Simulation summary

| formula | space group | expt. | functional | remark | enthalpy of formation [eV/atom] |
|---|---|---|---|---|---|
| MnFeSe2 | P-4m2, No. 115 | - | PET-OMat-S (machine-learned potential) | doubtful: it includes the strain energy of another functional's geometry | -0.31 |
| nickel subsulfide | R32, No. 155 | formation enthalpy = -216 kJ/mol (298.15 K, high-temperature oxide-melt solution calorimetry) | PET-OMat-S (machine-learned potential) | - | -0.36 |
| Y3ScAl2N6 | C2, No. 5 | - | DFT-PBE | - | -1.33 |
| ordered Sn0.125Ge0.25Si0.625 | Pm, No. 6 | - | DFT-PBE | - | 0.07 |
| mercury selenide | P3_221, No. 154 | HgSe (F-43m): formation enthalpy = -10.4 kcal/mol (298 K) | DFT-PBE | - | -0.21 |
| Ba2ZrSnO6 | Fm-3m, No. 225 | - | SCAN | - | -3.12 |
| Zn8Se2TeS5 | Pm, No. 6 | - | PET-MAD-S 1.6 (machine-learned potential) | - | -0.90 |
| NaLiTaNbO6 | C2 | - | MACE-MPA-0 (machine-learned potential) | - | -2.68 |